First-principles data

PBE0@PBE predicts that MgIn$_{2}$Se$_{4}$ (space group I-42d) has a calculated band gap E$_{g}$ of 2.43 eV.
PBE predicts that Ti$_{2}$PdPtGeSi (space group Pmm2) has a calculated band gap E$_{g}$ of 0.81 eV.
PBE0@PBE predicts that MoWS4 (space group P-6m2) (+1% biaxial strain in the (0001) plane) has a calculated band gap E$_{g}$ of 1.93 eV. Experiment gives unstrained MoWS4 (alloy, P63/mmc) a band gap of 1.4 eV (photoluminescence at ambient conditions).
HSE06@PBE predicts that MgCd$_{2}$ZnO$_{4}$ (space group Pm) (+3% [001] uniaxial strain, lateral dimensions fixed) has a calculated band gap E$_{g}$ of 1.93 eV.
PBEsol predicts that cubic BaTiO3 (space group Pm-3m) (+3% biaxial strain in the (001) plane) has a calculated band gap E$_{g}$ of 1.52 eV. Experimentally, unstrained BaTiO3 (Pm-3m) has a band gap of 3.41 eV (thermal gap from high-temperature equilibrium conductivity (above 600 C), conductivity minimum vs PO2).
TPSS predicts that Pb$_{2}$TiHfO$_{6}$ (space group Pmm2) has a calculated band gap E$_{g}$ of 2.32 eV.
LDA gives ringwoodite (Mg$_{2}$SiO$_{4}$) (uniaxially strained by -0.8% along [110]) a calculated band gap E$_{g}$ of 5.14 eV. As measured, unstrained Mg2SiO4 (forsterite, Pnma) has a band gap of 8.7 eV (300 K, normal-incidence specular reflectance).
r2SCAN predicts that Si6GeC5 (space group P31m) (-1.5% uniaxial strain along [11-20]) has a calculated band gap E$_{g}$ of 1.65 eV.
PBEsol gives In2TeS (space group Ima2) (-1% uniaxial strain along [100]) a calculated band gap E$_{g}$ of 0.00 eV.
rSCAN predicts that defect chalcopyrite CdIn$_{2}$Te$_{4}$ has a calculated band gap E$_{g}$ of 1.30 eV. Experiment gives CdIn2Te4 (I-4) a band gap of 1.15 eV (293 K, indirect, unpolarized, optical absorption).
HSE06@PBE predicts that GeSi5N8 (space group Pm) (+1.5% biaxial strain in the (001) plane) has a calculated band gap E$_{g}$ of 5.19 eV.
HSE06@PBE predicts that SiGe$_{5}$N$_{8}$ (space group Pm) (ε$_{biax}$ = +1.5% in the (010) plane, all other strains zero) has a calculated band gap E$_{g}$ of 3.61 eV.
HSE06 gives cubic KNbO$_{3}$ a calculated band gap E$_{g}$ of 2.67 eV.
HSE06@PBE predicts that Na$_{4}$BaS$_{2}$I$_{2}$ (space group P4/mmm) has a calculated band gap E$_{g}$ of 2.99 eV.
HSE06 predicts that TiO2 (space group P3221) has a calculated band gap E$_{g}$ of 5.06 eV. Measurements on TiO2 (phase not stated) find a band gap of 3.2 eV (pure).
GW (G₀W₀@LDA) gives cubic KTaO$_{3}$ (ε$_{biax}$ = +1.6% in the (001) plane, all other strains zero) a calculated band gap E$_{g}$ of 3.43 eV. Experimentally, unstrained KTaO3 (perovskite, Pm-3m) has a band gap of 3.5 eV.
LDA predicts that a two-dimensional structure of ZrS$_{2}$ (in-plane uniaxial ε = +2.4%, ⊥ shortest lattice translation) has a calculated band gap E$_{g}$ of 0.93 eV.
LDA+SOC predicts that Si$_{4}$Ge$_{3}$C (space group P-43m) has a calculated band gap E$_{g}$ of 0.00 eV.
vdW-DF-C09 gives a two-dimensional structure of SnSSe a calculated band gap E$_{g}$ of 0.90 eV.
GW (G₀W₀@PBE) gives Ge$_{2}$CO$_{2}$ (space group I-4m2) a calculated band gap E$_{g}$ of 2.83 eV.
HSE06@PBE gives SnO2 (space group P6222) a calculated band gap E$_{g}$ of 3.47 eV. In experiments on SnO2 (rutile, P42/mnm), the band gap is 3.8 eV (powder, UV-vis-NIR diffuse reflectance).
rSCAN gives SnSiGe$_{2}$ (space group P-4m2) (uniaxially strained by -3% along [100]) a calculated band gap E$_{g}$ of 0.00 eV.
SCAN gives a two-dimensional structure of MoSSe (-1.5% in-plane biaxial strain) a calculated band gap E$_{g}$ of 1.76 eV.
PBEsol predicts that Ge$_{2}$BiSbSe$_{5}$ (space group Cm) (remark: doubtful: the gap is so narrow that the bands may be crossed or inverted) has a calculated band gap E$_{g}$ of 0.11 eV.
PBEsol predicts that LiCO$_{2}$ (space group P2$_{1}$/c) has a calculated band gap E$_{g}$ of 3.26 eV.
PBE gives InAlPSb (space group Pmm2) (at 2 GPa) a calculated band gap E$_{g}$ of 0.00 eV.
TPSS gives RuVO4 (space group Cmmm) (-1% biaxial strain in the (001) plane) a calculated band gap E$_{g}$ of 0.00 eV.
GW (G₀W₀@PBE) predicts that YAlN$_{2}$ (space group P4/mmm) has a calculated band gap E$_{g}$ of 0.63 eV.
RPBE gives LaCo$_{2}$GeSi (space group I4mm) a calculated band gap E$_{g}$ of 0.00 eV.
LDA predicts that cubic BaF$_{2}$ has a calculated band gap E$_{g}$ of 6.66 eV. Experiment gives it a band gap of 10.6 eV (probably a direct gap, at 298 K, by two-photon absorption).
r²SCAN0 predicts that Ga5InAs6 (space group P3m1) has a calculated band gap E$_{g}$ of 1.78 eV.
PBE gives PtNiCu$_{4}$Ga$_{4}$ (space group P4mm) a calculated band gap E$_{g}$ of 0.00 eV.